We ran r²SCAN on Nb5MoC6 (P-62m) and found that its mass density is 7.695 g/cm³, its mean nearest-neighbour distance is 2.243 Å, its length of lattice vector a is 5.251 Å, its lattice parameter c is 5.715 Å, its mean Mo–neighbor distance (6 nearest neighbors) is 2.225 Å and its mean Nb–neighbor distance (6 nearest neighbors) is 2.267 Å.
We ran r2SCAN+rVV10 on NiPtSe4 (P1) and found that its mass density is 8.098 g/cm³, its mean nearest-neighbour distance is 2.423 Å, its length of lattice vector a is 8.098 Å, its unit cell dimension b is 8.107 Å, its lattice parameter c is 8.851 Å and its mean Ni–neighbor distance (6 nearest neighbors) is 2.408 Å.
When ordered Al0.4Ga0.6P0.4As0.6 (Cm) is calculated with r²SCAN, the mass density is 4.192 g/cm³, the mean nearest-neighbour distance is 2.398 Å, the length of lattice vector a is 20.53 Å, the unit cell dimension b is 3.951 Å, the lattice parameter c is 5.579 Å and the angle β between the conventional lattice vectors a and c is 105.8 °.
We ran r²SCAN on Sc3Pd2PtSn3 (P-6) and found that its mass density is 8.502 g/cm³, its mean nearest-neighbour distance is 2.786 Å, its length of lattice vector a is 7.467 Å, its lattice parameter c is 3.636 Å, its mean Pt–neighbor distance (9 nearest neighbors) is 2.857 Å and its mean Pd–neighbor distance (9 nearest neighbors) is 2.839 Å.
We ran GGA-PBEsol on Al5AsTeSe3 (Imm2) and found that its mass density is 4.723 g/cm³, its mean nearest-neighbour distance is 2.642 Å, its length of lattice vector a is 3.825 Å, its unit cell dimension b is 5.431 Å, its lattice parameter c is 19.45 Å and its mean Se–neighbor distance (6 nearest neighbors) is 2.727 Å.
We ran r²SCAN on NbV5IrAu (Pmm2) and found that its mass density is 10.60 g/cm³, its mean nearest-neighbour distance is 2.452 Å, its length of lattice vector a is 4.862 Å, its unit cell dimension b is 4.867 Å, its lattice parameter c is 4.877 Å and its mean V–neighbor distance (14 nearest neighbors) is 2.827 Å.
When Mn2Fe2CoPd2Ni (Fmmm) is calculated with GGA-PBEsol, the mass density is 9.197 g/cm³, the mean nearest-neighbour distance is 2.556 Å, the length of lattice vector a is 6.974 Å, the unit cell dimension b is 7.474 Å, the lattice parameter c is 7.649 Å and the mean Fe–neighbor distance (12 nearest neighbors) is 2.606 Å.
When La2SnPbO2 (P4mm) is calculated with r²SCAN, the mass density is 7.367 g/cm³, the mean nearest-neighbour distance is 2.645 Å, the mean Sn–neighbor distance (4 nearest neighbors) is 3.179 Å and the mean Pb–neighbor distance (4 nearest neighbors) is 3.179 Å.
When ordered La2TiN2Te1.5S0.5 (Amm2) is calculated with HSE, the mass density is 6.410 g/cm³, the mean nearest-neighbour distance is 2.475 Å, the length of lattice vector a is 5.837 Å, the unit cell dimension b is 5.834 Å, the lattice parameter c is 17.07 Å and the mean nearest-neighbour (NN) separation for sulfur is 2.419 Å.
We ran r²SCAN on Ca3AuIn3Si2 (P-62m) and found that its mass density is 5.732 g/cm³, its mean nearest-neighbour distance is 2.886 Å, its length of lattice vector a is 7.315 Å, its lattice parameter c is 4.488 Å and its mean Si–neighbor distance (9 nearest neighbors) is 3.020 Å.
We ran r²SCAN on YAgTeS (Cmm2) and found that its mass density is 5.818 g/cm³, its mean nearest-neighbour distance is 2.775 Å, its length of lattice vector a is 9.034 Å, its unit cell dimension b is 10.59 Å, its lattice parameter c is 4.253 Å and its mean S–neighbor distance (5 nearest neighbors) is 2.766 Å.
We ran HSE on Sr2Al2O5 (Ima2) and found that its mass density is 4.586 g/cm³, its mean nearest-neighbour distance is 1.977 Å, its length of lattice vector a is 14.90 Å, its unit cell dimension b is 5.548 Å, its lattice parameter c is 5.417 Å and its mean Sr–neighbor distance (7 nearest neighbors) is 2.548 Å.
When La2Ir2RhHg (C2/m) is calculated with r²SCAN, the mass density is 13.26 g/cm³, the mean nearest-neighbour distance is 2.881 Å, the length of lattice vector a is 9.376 Å, the unit cell dimension b is 5.636 Å, the lattice parameter c is 5.439 Å and the angle β between the conventional lattice vectors a and c is 122.7 °.
When Pd3NiSi2Ge2 (Pm) is calculated with r²SCAN, the mass density is 8.138 g/cm³, the mean nearest-neighbour distance is 2.407 Å, the length of lattice vector a is 5.565 Å, the unit cell dimension b is 3.485 Å, the lattice parameter c is 6.097 Å and the angle β between the conventional lattice vectors a and c is 90.25 °.
When NaAcPb2SeS3 (Imm2) is calculated with HSE, the mass density is 6.339 g/cm³, the mean nearest-neighbour distance is 2.951 Å, the length of lattice vector a is 6.040 Å, the unit cell dimension b is 6.106 Å, the lattice parameter c is 11.93 Å and the mean S–neighbor distance (6 nearest neighbors) is 3.012 Å.
When La3YBi3Sb (Amm2) is calculated with r²SCAN, the mass density is 7.409 g/cm³, the mean nearest-neighbour distance is 3.239 Å, the length of lattice vector a is 4.635 Å, the unit cell dimension b is 13.09 Å, the lattice parameter c is 9.265 Å and the mean Sb–neighbor distance (6 nearest neighbors) is 3.257 Å.
When GeGaF5 (C2/c) is calculated with GGA-PBEsol, the mass density is 4.165 g/cm³, the mean nearest-neighbour distance is 1.922 Å, the length of lattice vector a is 7.376 Å, the unit cell dimension b is 7.303 Å, the lattice parameter c is 7.204 Å and the angle β between the conventional lattice vectors a and c is 102.7 °.
We ran r²SCAN on Al4P3N (Pm-3m) and found that its mass density is 3.131 g/cm³, its mean nearest-neighbour distance is 2.424 Å, its length of lattice vector a is 4.848 Å, its mean N–neighbor distance (6 nearest neighbors) is 2.424 Å and its mean P–neighbor distance (6 nearest neighbors) is 2.424 Å.
When La3LuW6O24 (P1) is calculated with r²SCAN, the mass density is 6.922 g/cm³, the mean nearest-neighbour distance is 1.873 Å, the length of lattice vector a is 7.016 Å, the unit cell dimension b is 7.036 Å, the lattice parameter c is 11.60 Å and the mean La–neighbor distance (8 nearest neighbors) is 2.500 Å.
We ran r²SCAN on La3Y2Sc4Ga6 (F222) and found that its mass density is 5.214 g/cm³, its mean nearest-neighbour distance is 2.839 Å, its length of lattice vector a is 6.369 Å, its unit cell dimension b is 12.49 Å, its lattice parameter c is 19.11 Å and its mean Sc–neighbor distance (8 nearest neighbors) is 3.048 Å.
We ran GGA-PBEsol on HfSc5Ru4Ni2 (I4/mmm) and found that its mass density is 8.119 g/cm³, its mean nearest-neighbour distance is 2.723 Å, its length of lattice vector a is 4.498 Å, its lattice parameter c is 18.70 Å, its mean Sc–neighbor distance (8 nearest neighbors) is 2.732 Å and its mean Hf–neighbor distance (8 nearest neighbors) is 2.759 Å.
When Hf4Ta4GaSi3 (P2) is calculated with r²SCAN, the mass density is 12.70 g/cm³, the mean nearest-neighbour distance is 2.655 Å, the length of lattice vector a is 5.147 Å, the unit cell dimension b is 6.349 Å, the lattice parameter c is 6.367 Å and the angle β between the conventional lattice vectors a and c is 90.11 °.
We ran r²SCAN on MgLaCd (Cmcm) and found that its mass density is 5.790 g/cm³, its mean nearest-neighbour distance is 2.993 Å, its length of lattice vector a is 4.487 Å, its unit cell dimension b is 14.47 Å, its lattice parameter c is 4.870 Å and its mean La–neighbor distance (14 nearest neighbors) is 3.564 Å.
When Mg2Cd4S4TeSe (Cm) is calculated with HSE, the mass density is 4.320 g/cm³, the mean nearest-neighbour distance is 2.560 Å, the length of lattice vector a is 22.03 Å, the unit cell dimension b is 4.219 Å, the lattice parameter c is 7.300 Å and the angle β between the conventional lattice vectors a and c is 109.3 °.
When Mg2Hg4MnZnTe8 (I-42m) is calculated with HSE, the mass density is 6.131 g/cm³, the mean nearest-neighbour distance is 2.768 Å, the length of lattice vector a is 6.481 Å, the lattice parameter c is 25.69 Å, the mean Zn–neighbor distance (4 nearest neighbors) is 2.682 Å and the mean Mn–neighbor distance (4 nearest neighbors) is 2.773 Å.
When ordered Au4Si0.5Ge0.5O4 (P-4) is calculated with r²SCAN, the mass density is 10.88 g/cm³, the mean Si–neighbor distance (4 nearest neighbors) is 1.647 Å and the mean Ge–neighbor distance (4 nearest neighbors) is 1.780 Å.
We ran HSE on BaCaSnAsP (Cmc21) and found that its mass density is 4.522 g/cm³, its mean nearest-neighbour distance is 2.838 Å, its length of lattice vector a is 4.064 Å, its unit cell dimension b is 17.65 Å, its lattice parameter c is 8.232 Å and its mean As–neighbor distance (3 nearest neighbors) is 2.865 Å.
When La3YAg4O4 (I4mm) is calculated with r²SCAN, the mass density is 6.744 g/cm³, the mean nearest-neighbour distance is 2.503 Å, the length of lattice vector a is 5.641 Å, the lattice parameter c is 15.49 Å, the mean La–neighbor distance (4 nearest neighbors) is 2.361 Å and the mean Y–neighbor distance (4 nearest neighbors) is 2.227 Å.
We ran r²SCAN on La8As4SbP3 (I4/mmm) and found that its mass density is 5.679 g/cm³, its mean nearest-neighbour distance is 3.067 Å, its length of lattice vector a is 8.761 Å, its lattice parameter c is 12.39 Å, its mean Sb–neighbor distance (6 nearest neighbors) is 3.177 Å and its mean P–neighbor distance (6 nearest neighbors) is 3.071 Å.
We ran r²SCAN on RuOs3P2O10 (C2/m) and found that its mass density is 7.969 g/cm³, its mean nearest-neighbour distance is 1.738 Å, its length of lattice vector a is 13.77 Å, its unit cell dimension b is 5.416 Å, its lattice parameter c is 5.395 Å and its angle β between the conventional lattice vectors a and c is 112.3 °.
When Ni3CN (Cmcm) is calculated with GGA-PBEsol, the mass density is 7.929 g/cm³, the mean nearest-neighbour distance is 1.970 Å, the length of lattice vector a is 2.745 Å, the unit cell dimension b is 9.489 Å, the lattice parameter c is 6.501 Å and the mean Ni–neighbor distance (4 nearest neighbors) is 1.991 Å.
When ZrIr2 (Fd-3m) is calculated with r²SCAN, the mass density is 15.63 g/cm³, the mean nearest-neighbour distance is 2.764 Å, the length of lattice vector a is 7.394 Å and the mean Ir–neighbor distance (6 nearest neighbors) is 2.614 Å. Experiment gives it a = 7.359 Å (diffraction).